Calculated properties

ordered Sn0.25Si0.75O2 (#71), neutral O vacancy (V_O) (site 2 of 3), calculated in a cell of 36 atoms by PBE0@PBE -> calculated largest gap near EF 5.076 eV, calculated occupied-unoccupied gap 5.076 eV
In4GaP3As2 (#8), neutral antisite P on the In sublattice (P_In) (site 1 of 4), calculated in a cell of 30 atoms by r2SCAN -> calculated occupied-unoccupied gap 0.000 eV
B19 MoIr(001), film thickness 19.2 Å by r2SCAN -> electron work function 5.0 eV
K2TlLi3I3Br3 (#8) by PBEsol -> transverse wave speed cT in a polycrystalline solid 1.335 km s⁻¹, Debye temperature ΘD from the average sound velocity 143.3 K
WMoSTe3 (#26) by rev-vdW-DF2 -> hole effective mass (harmonic mean over directions) 1.663 m₀
TaWSe4 (#187), W-site Mo (Mo_W), 1/4 substitution by PBE+D3(BJ) -> cell parameter a 3.354 angstrom, c lattice constant 12.68 angstrom, average distance from the dopant site to its 6 nearest neighbors 2.547 angstrom, change in cell volume per atom -0.041 %
ordered In0.5Ga0.5N(010) (#8), film thickness 5.0 Å by PET-OMat-S (machine-learned potential) -> surface energy per unit area 1.4 J m-2
SiC (#119), C-site N (N_C), (001)-oriented, in-plane biaxial strain of +1%, 1 of 16 sites doped by LDA (remark: doubtful: it includes the strain energy of another functional's geometry) -> energy of substitution -1.5 eV
LaNiBN (#129) by PBE -> density of states within about 0.4 eV of the Fermi energy 0.433 states/eV per atom
GeSi5N8 (I-4), neutral N vacancy (next to 3 Si), 28-atom cell by LDA (remark: doubtful) -> M_tot per cell 0.481 μB, largest atomic spin magnetic moment 0.182 μB
In(001) (#220), film thickness 3.9 Å by PBEsol -> surface energy per unit area 0.6 J m-2; vs measured: In (I4/mmm): mean surface energy 0.63 J/m² (generally measured just below the melting point)
Cd2ZnSe3(100) (#119), film thickness 8.5 Å by TPSS -> calculated electronic band gap 1.6 eV; vs measured: bulk Cd2ZnSe3 (alloy, P63mc): band gap 1.99 eV (295 K, photoluminescence)